crystal & symmetry & case & experimental value & functional & remark & IP [eV] \\
\hline
rh-In$_2$O$_3$ & - & (0001) facet, t$_{film}$ = 4.8 Å & In2O3 (Ia-3): ionisation energy 8.15 eV & HSE06@PBE & - & 6.78 \\
rocksalt BrNa & Fm-3m, cubic & (110) facet, t$_{film}$ = 8.4 Å & - & AM05 & - & 5.81 \\
Ga2SeS & P63mc & sheet, 1 layer & - & PBE+D3(BJ) & doubtful & 6.21 \\
AsIn & - & (110) slab, ~9 Å thick & - & PBE+D4 & - & 4.88 \\
InGaPAs & - & (11-20) film, about 8 Å thick (on the ordered crystal's own axes), with Sb for the outermost As & - & r2SCAN+rVV10 & - & 5.25 \\
orthorhombic MgN$_2$Si & - & (100) facet, t$_{film}$ = 13.2 Å & - & DFT-PBEsol & - & 4.86 \\
diamond-cubic Ge & Fd-3m & (001) surface, 5.8 Å film, hydrogen-capped & - & DFT-HSE06 & - & 5.57 \\
InGaSe2 & P-3m1 & sheet, 3 layers & - & r2SCAN+D3(BJ) & doubtful & 5.63 \\
monoclinic SeTeW & Pm, monoclinic & atomically thin sheet, 1 monolayer & - & r2SCAN+D3(BJ) & - & 4.99 \\
orthorhombic ordered Hg$_{0.4}$Zn$_{0.6}$S$_{0.8}$Se$_{0.2}$ & Imm2, orthorhombic & (010) facet, t$_{film}$ = 4.0 Å & - & DFT-PBEsol & - & 5.29 \\
2H-SSeW & - & atomically thin sheet, 1 monolayer & - & DFT (LDA) & doubtful & 6.05 \\
monoclinic O$_2$Zr & P2$_1$/c, monoclinic & (010) facet, t$_{film}$ = 5.2 Å & - & WC & - & 3.53 \\
BN & F-43m & (110) surface, 12.7 Å film & - & PBE0@PBE & - & 7.96 \\
tetragonal ordered Sc$_{0.5}$Al$_{0.5}$N & P4/mmm, tetragonal & (110) facet, t$_{film}$ = 12.8 Å & - & DFT-HSE06 & - & 4.17 \\
rhombohedral ordered PbS$_{0.5}$Te$_{0.5}$ & R-3m, rhombohedral & (11-20) facet, t$_{film}$ = 6.7 Å & - & DFT-r2SCAN & - & 4.46 \\
Ge2SSe & Pmc21 & sheet, 2 layers & Ge2SSe (alloy, Pnma): ionisation energy 5.6 eV (XPS) & rev-vdW-DF2 & doubtful & 4.76 \\